Computed values

Heusler LaCu₂In, -4.5% uniaxial strain along [111] | WC | volume: 18.9 Å³/atom; vs measured: unstrained LaCu2In (Fm-3m): volume = 20.14 Å³/atom (diffraction)
MnFePt6 (space group P4/mmm), +0.5% uniaxial strain along [110] | GGA-PBEsol | volume: 14.5 Å³/atom
Li₆NI₃ (space group #87) | PET-OMat-S (machine-learned potential) | volume: 21.7 Å³/atom
tin mercury zinc sulfide (SnHg₂Zn₂S₅) (space group #44) | GGA-PBEsol | volume: 23.4 Å³/atom